Calculated properties

[PET-OMat-S (machine-learned potential)] Ru4RhNi (space group P3m1), at 5 GPa: volume per atom = 13.2 Å³ per atom
[r2SCAN] Sc₂Se₃ (space group Fddd), under uniaxial strain of -1.5% in the [001] direction: volume per atom = 24.1 Å³ per atom
[SevenNet-l3i5 (machine-learned potential)] MoPtAl (space group Cmmm) (remark: doubtful: it relaxed to a cell whose proportions differ from the given one's by over 8%): volume per atom = 15.2 Å³ per atom
[r2SCAN] Pb₃GeS₃Se (space group R3m): volume per atom = 25.6 Å³ per atom
[vdW-DF-cx] Sr₂PdH₄ (space group I4/mmm): volume per atom = 14.5 Å³ per atom
[r2SCAN] Lu2Si2O7 (space group C2/m), at 3 GPa: volume per atom = 12.3 Å³ per atom [observed: Lu2Si2O7 (C2/m) at ambient pressure: volume = 12.51 Å³/atom (293 K, diffraction)]
[HISS] NbIrCu4 (space group F-43m): volume per atom = 12.6 Å³ per atom
[PET-OMat-S (machine-learned potential)] GaAl₂BN₄ (space group P2/m): volume per atom = 8.4 Å³ per atom
[r2SCAN] BaNiCu₂ (space group R3m): volume per atom = 20.5 Å³ per atom
[PBEsol] BaSrSn₄O₆ (space group Amm2): volume per atom = 19.3 Å³ per atom
[r2SCAN] Ga4NP2Sb (space group Pm): volume per atom = 19.7 Å³ per atom
[PBEsol] Ti₅V (space group Amm2): volume per atom = 16.0 Å³ per atom